Calculated properties

CsCl-type AgZn, biaxial ε_∥ = -2.25%, (001) plane; WC; density of states within about 0.2 eV of the Fermi level: 0.241 states/eV per atom; mean Fermi velocity: 14.72 10⁵ m/s; mean in-plane stress, positive in tension: -0.795 GPa
Cd5Se4Te (I-4m2); DFT-PBEsol; formation energy: -0.51 eV/atom
monoclinic Cu2InO4Sc (P2/m, #10); DFT-PBEsol; bulk modulus: 139 GPa
orthorhombic AsPSnZn (Pmm2, #25); DFT-PBE; bulk modulus: 59 GPa
trigonal Si3Sn (P-3m1, #164), biaxial ε_∥ = -1.5%, (10-10) plane; RPBE; lowest optical phonon at the zone centre (negative if imaginary): 45.26 cm⁻¹
PtNi3Ge4 (Pm); DFT-PBEsol; volume: 13.9 Å³/atom
MoReS4 (P-6m2); r²SCAN+rVV10; calculated band gap: 0.00 eV
tetragonal AuPt (P4/mmm, #123), biaxial ε_∥ = +1%, (110) plane; EAM (force field); volume: 17.1 Å³/atom
orthorhombic As2In3P (Pmm2, #25), biaxial ε_∥ = -2%, (001) plane; DFT-r2SCAN; lowest optical phonon at the zone centre (negative if imaginary): 39.49 cm⁻¹
rhombohedral GeO6SnZn2 (R3, #146), biaxial ε_∥ = +1.6%, (0001) plane; rigid-ion Morse (force field); volume: 10.4 Å³/atom
rhombohedral SrTiO3 (strontium titanium oxide) (R3m, #160), biaxial ε_∥ = +1.5%, (11-20) plane; r²SCANh (remark: doubtful: the cells may differ in a second way, such as a distortion that only some of them made, so their differences needn't come from the stated change); calculated band gap: 3.39 eV [expt.: unstrained SrTiO3 (perovskite, Pm-3m): band gap = 3.25 eV (ellipsometry)]
CsCl-type MgPd (Pm-3m), +3% uniaxial strain along [001]; LAK; volume: 16.4 Å³/atom [expt.: unstrained MgPd (Pm-3m): volume = 15.78 Å³/atom (diffraction)]
cubic perovskite yttrium monoaluminate; DFT-PBE; calculated smallest direct gap: 3.455 eV
trigonal C4HfSi3 (P3m1, #156), at a pressure of 10 GPa; GFN1-xTB (tight binding); volume: 11.9 Å³/atom
InAlO2 (P4/mmm); vdW-DF-cx; formation energy: -1.59 eV/atom
orthorhombic InO6Pb2V (Amm2, #38), in the unit cell of ScPb2VO6; DFT-PBEsol; electron effective mass: 1.28 m_e